DFT results

Q: What does DFT-PBEsol give for stishovite (O₂Si)?
A: The mass density is 4.228 g/cm³, the avg. NN distance r_NN is 1.768 Å, the lattice parameter a is 4.194 Å, the c is 2.683 Å and the minimum pair distance r_min around Si sites is 1.768 Å.
Measurements on it find a density of 4.3 g/cm³ (stishovite, approximate value) and a = 4.179, c = 2.665 Å (powder).